| Formula | Symmetry | Case | Method | Remark | Computed smallest direct gap [eV] | expt. |
|---|---|---|---|---|---|---|
| CdZnO2 | R3m | (11-20) surface, 5.1 Å film | PBE+D3(BJ) | - | 1.115 | - |
| rutile-type ZrO2 | P42/mnm | - | HSE06@PBE | - | 5.625 | ZrO2 (monoclinic, P21/c): smallest direct gap = 5.3 eV (electron energy loss spectroscopy) |
| orthorhombic Al2SeS(100) surface | Pmn21 | film thickness 3.7 Å | HSE06@PBE | - | 3.100 | - |
| 6R-lead iodide | R-3m | - | DFT-LDA | - | 2.029 | PbI2 (P-3m1): band gap = 2.3 eV |
| 2H-germanium(11-20) surface | - | hydrogen-terminated film, 10.0 Å thick | HSEsol | - | 1.888 | - |
| orthorhombic ZrGeO4 (zirconium germanate) | Cmmm | (100) surface plane, film thickness 13.1 Å | HSE06@PBE | - | 2.861 | - |
| tetragonal Pb2SnSe2Te(110) surface | I4/mmm | film thickness 12.2 Å | HSE | doubtful: the step to a band edge, which was taken from another method's bands, may not hold here | 0.571 | - |
| BiSbTe3 | C2/m | sheet, 2 layers | PBE+D3(BJ) | - | 0.505 | - |
| MoSeTe | P63mc | sheet, 1 layer | r²SCAN | - | 1.491 | - |
| monoclinic SnSSe | Cm | isolated sheet, 2L | HSE06@PBE | - | 1.477 | - |
| rhombohedral PbCdSeTe | R3m | - | HSE06@PBE | - | 1.231 | - |
| hexagonal InGa2P3(10-10) surface | P63mc | film thickness 3.4 Å | AM05 | - | 2.026 | - |
| orthorhombic AuHO2 | Pmn21 | isolated sheet, 3L | HSE06@PBE | - | 3.079 | - |
| monoclinic WMoSe4 | Cm | isolated sheet, layer count 1 | vdW-DF-C09 | - | 1.601 | bulk WMoSe4 (alloy, P63/mmc): smallest direct gap = 1.56 eV (optical absorption at room temperature) |
| CdZnSSe | P3m1 | (11-20) surface, 4.0 Å film | PBE0@PBE | - | 4.268 | Cd0.5Zn0.5S0.5Se0.5 (wurtzite, P63mc): band gap = 2.43 eV (film, 300 K, optical transmission) |
| orthorhombic SnSiO4(010) surface | Cmmm | film thickness 12.9 Å | HSE06@PBE | - | 3.483 | - |
| rhombohedral In2CS(11-20) surface | R3m | film thickness 3.8 Å | DFT-LDA | - | 1.561 | - |
| WZ indium phosphide(10-10) surface | - | film thickness 7.2 Å | HSE06@PBE | - | 1.833 | InP (P63mc): band gap = 1.42 eV (nanostructure, 300 K, photoluminescence) |
| tetragonal InAlN2(110) surface | I-42d | film thickness 10.0 Å | HSE | - | 2.356 | Al0.5In0.5N (alloy, wurtzite, P63mc): optical gap = 2.56 eV (film, sputtered on sapphire, degenerate n-type 10^20-10^21 cm-3, Burstein-Moss shifted) |
| orthorhombic SiSn | Imm2 | - | HSE | - | 0.332 | - |
| tetragonal BaCdPF(100) surface | P4/nmm | film thickness 8.6 Å | GGA-PBEsol | - | 1.165 | - |
| rhombohedral In3GaAlAs5(11-20) surface | R3m | film thickness 4.2 Å | TPSS | - | 1.854 | - |
| rhombohedral HfZrC2(10-10) surface | R-3m | film thickness 3.8 Å | GGA-PBEsol | - | 0.491 | - |
| tetragonal NaLuO2(001) surface | I41/amd | film thickness 7.5 Å | HSE | - | 4.070 | - |
| monoclinic In3TeSeS | Cm | - | r²SCAN+D3(BJ)-ATM | - | 0.733 | - |
| rhombohedral In2GaAl2P5(11-20) surface | R3m | film thickness 8.0 Å | LAK | - | 2.186 | - |
| tetragonal indium monotelluride(101) surface | I4/mcm | film thickness 11.0 Å | GGA-PBE | - | 0.818 | bulk InTe (I4/mcm): band gap = 0.22 eV (polycrystal, optical absorption) |
| orthorhombic GaAlN2 | Pmn21 | - | PBE+D3 | - | 3.033 | - |
| β-cristobalite silica(110) surface | I-42d | film thickness 8.9 Å | PBE0@PBE | - | 6.295 | bulk SiO2 (P42/mnm): optical gap = 8.75 eV (single crystal, 290 K, optical absorption threshold) |
| orthorhombic Ta2O5 (tantalum pentoxide) | Cmmm | (110) surface plane, film thickness 3.7 Å | HSE06@PBE | - | 4.689 | bulk Ta2O5 (Amm2): band gap = 4.0 eV (powder, diffuse reflectance) |
| CaMg2Sb2 | P-3m1 | (10-11) surface, 14.2 Å film | HSE | - | 1.686 | - |
| CsKBr2 | - | (11-20) film, about 7 Å thick, with Tl for the outermost Cs | GGA-PBEsol | - | 3.415 | - |